Calculated properties

When ordered GeS₀.₂₅Se₀.₇₅ (#6) is calculated with LDA, the volume per atom is 21.1 Å^3/atom. When intermetallic RuCu₂(001) (#139) (5.8 Å film) is calculated with PET-MAD-S 1.6 (machine-learned potential), the specific surface energy is 1.87 J m⁻². We ran MS2 on intermetallic CaCu₂Pt₃ (#65) (remark: doubtful: it includes the strain energy of another functional's geometry) and found that its E_f is -0.39 eV per atom. We ran PBE0@PBE on a 2D sheet of ordered W₀.₅Mo₀.₅S₂ (#51) (3 layers) and found that its EA is 3.57 eV. When the (11-20) surface of Cd2PI (P3m1) (4.3 Å film) is calculated with PBEsol, the calculated E_g (direct) is 2.593 eV. We ran PBEsol on a neutral As vacancy (site 6 of 6) in In2Ga3AlAs6 (Cm) (36-atom cell, from the pure elements) (remark: doubtful) and found that its ΔE_f is 3.46 eV. When wurtzite cadmium sulphide(101̄0) (#186) (3.6 Å film) is calculated with PBEsol, the VBM depth below vacuum is 5.74 eV. Experimentally, CdS (P63mc) has an ionisation energy of 7.26 eV (photoemission). When K2PtCl6-type rubidium hexachlorotitanate(111) (5.9 Å film) is calculated with SCAN, the calculated energy gap is 2.61 eV. We ran PBEsol on Rb substituting for K in cubic K2SiF6 (Fm-3m) (1 in 8) (remark: doubtful: it includes the strain energy of another functional's geometry) and found that its substitution energy is 0.01 eV. When the (11-20) surface of TaNbC (P3m1) (7.8 Å film) is calculated with PBEsol, the nearest-neighbor distance averaged over all atoms is 2.111 Å, the vertical distance between the film's topmost and bottommost nuclei is 6.069 Å and the min. internuclear distance is 2.079 Å. When ordered Ba₀.₂Sr₀.₈ (#166) is calculated with r2SCAN, the a is 4.355 Å, the lattice parameter c is 53.34 Å, the crystal density is 2.774 g/cc, the nearest-neighbor distance averaged over all atoms is 4.311 Å and the min. internuclear distance is 4.300 Å. We ran SCAN on YNb5VSn6 (Cmm2) (remark: doubtful: it includes the strain energy of another functional's geometry) and found that its mixing energy relative to YNb₆Sn₆ and YV₆Sn₆ in the P6/mmm structure is 8.055 meV atom⁻¹. When ordered BiSb₃Se₀.₅S₀.₅Te₅ (#6) is calculated with PBE0 (remark: doubtful: it includes the strain energy of another functional's geometry), the mixing energy relative to BiSb₃SeTe₅ and BiSb₃STe₅ in the R3m structure is 1.247 meV atom⁻¹. When hexagonal lanthanum chloride(101̄0) (#176) (13.2 Å film) is calculated with HSE06, the calculated energy gap is 5.74 eV. When bulk LaCl3 (P63/m) is measured, the band gap is 7.0 eV. When PbCsBr₂Cl (#123) is calculated with LDA (remark: doubtful: it includes the strain energy of another functional's geometry), the mixing energy relative to CsPbBr₃ and CsPbCl₃ in the Pm3̄m structure is 1.374 meV atom⁻¹. When Mn incorporated on the Fe sublattice (Mn_Fe) in FeCoNi₂B₄ (iron cobalt nickel boride) (#6) (1 in 4) is calculated with MACE-MPA-0 (machine-learned potential), the substitution energy is -0.14 eV. We ran PBEsol on a 2D sheet of TaNbPdS₆ (tantalum niobium palladium sulfide) and found that its E_f is -0.89 eV per atom. When marcasite iron ditelluride(001) (5.8 Å film) is calculated with PBEsol (remark: doubtful), the specific surface energy is 1.10 J m⁻². When Ni (Fm-3m) is calculated with PBEsol, the density of states within about 0.4 eV of the Fermi energy is 1.498 states/eV per atom, the spin polarisation in the vicinity of the Fermi level is -67.91 % and the largest on-site spin moment is 0.659 μ_B. In experiments on it, the ordered moment is 0.6 μB (for Ni, reduced to saturation at 0 K). When ordered Hf₀.₅Zr₀.₅SeTe (#12) is calculated with PBE+D3(BJ), the a is 14.23 Å, the lattice constant b is 3.761 Å, the lattice parameter c is 6.596 Å, the crystal density is 7.121 g/cc, the nearest-neighbor distance averaged over all atoms is 2.743 Å and the lattice parameter β (conventional cell) is 115.6 degrees. We ran PBEsol on a thin (001)-oriented layer of cobalt (about 9 Å thick, with Cu for the outermost Co) and found that its magnetic moment is 0.95 Bohr magnetons per atom. We ran PBE+D3(BJ) on a 2D sheet of ordered InSe₀.₅S₀.₅ (#160) (3 layers) and found that its energy of cleavage is 0.31 J m⁻². When Pb₃SiGe₂Sn₂ (#42) is calculated with PW91 (remark: doubtful: it includes the strain energy of another functional's geometry), the E_f is 0.24 eV per atom. We ran PBE on zinc metaphosphate(001) (#15) (4.7 Å film) and found that its EA is 5.52 eV. When a neutral vacancy on the S sublattice (V_S) in ordered W₀.₅Mo₀.₅STe (#187) (24-atom cell) is calculated with LDA (remark: doubtful), the total magnetization of the cell is 0.229 μ_B and the largest on-site spin moment is 0.055 μ_B. We ran PBEsol on Si incorporated on the Sn sublattice (Si_Sn) in rutile tin dioxide (1 in 8) (remark: doubtful) and found that its substitution energy is -1.97 eV. We ran PBEsol on Sb incorporated on the Sn sublattice (Sb_Sn) (site 1 of 3) in ordered Sn₀.₅Si₀.₅C (#156) (1 in 9) (remark: doubtful) and found that its total magnetization of the cell is 0.263 μ_B and its largest on-site spin moment is 0.012 μ_B. When Br substituting for S (site 4 of 5) in a sheet of W2MoS5Se (1 in 15) is calculated with PBE (remark: doubtful), the EA is 4.36 eV. When SnPtSe₄ (tin platinum selenide) (#15) is calculated with PBE (remark: doubtful), the density of states within about 0.4 eV of the Fermi energy is 0.121 states/eV per atom. When cadmium chloride (#115) is calculated with PBE+D3(BJ), the E_f is -1.13 eV per atom. As measured, CdCl2 (R-3m) has a formation enthalpy of -391 kJ/mol (298 K). When thallium bismuth sulfide(112̄0) (#166) (8.3 Å film) is calculated with HSE06@PBE, the VBM depth below vacuum is 5.28 eV. When CoAgGe2 (Pmc21) is calculated with PBEsol, the calculated energy gap is 0.00 eV.